Calculated properties

## Al2MnS2Se2 (P1, triclinic)
TPSS results
remark: doubtful: it includes the strain energy of another functional's geometry
formation energy: -0.9 eV/atom

## WCrN2 (Pmm2, orthorhombic)
DFT-PBEsol results
formation energy: -0.5 eV/atom

## ordered In0.2Ga0.8P0.4As0.6 (R3m, rhombohedral)
hybrid DFT (HSE06) results
formation energy: -0.4 eV/atom

## AgK3Br3I (Cm, monoclinic)
hybrid DFT (HSE06) results
formation energy: -1.5 eV/atom

## PMCA SnZnCu2S4
hybrid DFT (HSE06) results
formation energy: -0.6 eV/atom
measured: SnZnCu2S4 (I-4): formation enthalpy -468 kJ/mol (at 298 K, by reaction calorimetry from simple sulphides)

## AgPtRhNb (I-4m2, tetragonal)
rMS-RPBEl results
formation energy: -0.4 eV/atom

## Ba2ZrTaO6 (Fm-3m)
mBEEF results
formation energy: -3.3 eV/atom

## CsRbGe2F6 (Pm)
DFT (LDA) results
formation energy: -2.7 eV/atom